Within DFT (PBE), the (111) face of iron (Fe) (Fm$\bar{3}$m) (9.8-Å-thick slab) (remark: doubtful) is found to have a work function φ of 4.59 eV. Measurements on Fe (bcc, Im-3m) find a work function of 4.81 eV (single crystal, (111) face, photoemission).
Within DFT (PBEsol), the (001) surface of alpha-cristobalite GeO2 (P41212) (10.8 Å film) is found to have a CBM depth below vacuum of 5.92 eV.
Within r2SCAN+rVV10, As incorporated on the Se sublattice (As$_{Se}$) in ordered HfS$_{1.6}$Se$_{0.4}$ (P$\bar{3}$m1) (1 out of 6) is found to have a calculated electronic gap between occupied and empty levels of 0.000 eV.
Within DFT (r2SCAN), the S-phase MgCuAl$_{2}$ (001) surface (10.6-Å-thick slab) is found to have an E$_{surf}$ of 1.58 J/m².
NbW$_{3}$Se$_{8}$ (niobium tungsten selenide) (Pmm2) was studied in PET-OMat-S (machine-learned potential) (remark: doubtful: it includes the strain energy of another functional's geometry), where its formation energy from the elements equals -0.61 eV atom⁻¹.
In3AlAsP2Sb (Ima2) was studied in DFT (r2SCAN), where its mean atomic volume equals 27.2 Å³ per atom.
Within DFT (LDA), ordered Sc$_{0.75}$Al$_{0.25}$N (Pm$\bar{3}$m) is found to have a formation energy from the elements of -2.11 eV atom⁻¹.
the cubic scandium nitride (001) surface (11.3-Å-thick slab) was studied in PBE0, where its calculated VBM–CBM gap equals 1.73 eV. In experiments on bulk ScN (rock salt, Fm-3m), the band gap is 1.2 eV (ARPES).
Ga substituting for Mg in MgCu3S2Se2 (P3m1) (1 in 4) was studied in PET-OMat-S (machine-learned potential), where its substitution energy equals 0.44 eV.
Within TPSS, ordered Ge$_{0.75}$Si$_{0.25}$ (P6$_{3}$mc) (remark: doubtful: it includes the strain energy of another functional's geometry) is found to have a formation energy from the elements of 0.03 eV atom⁻¹.
Within DFT (PBE), Zn incorporated on the In sublattice (Zn$_{In}$) in Hg-In compound HgIn (R$\bar{3}$m) (doped with 25% zinc) is found to have a near-Fermi-level density of states (DOS, window half-width ≈ 0.4 eV) of 0.426 states/eV per atom.
the ordered Hf$_{0.5}$Ti$_{0.5}$O$_{2}$ (100) surface (C2/m) (10.0-Å-thick slab) was studied in DFT (PBEsol), where its CBM depth below vacuum equals 4.01 eV.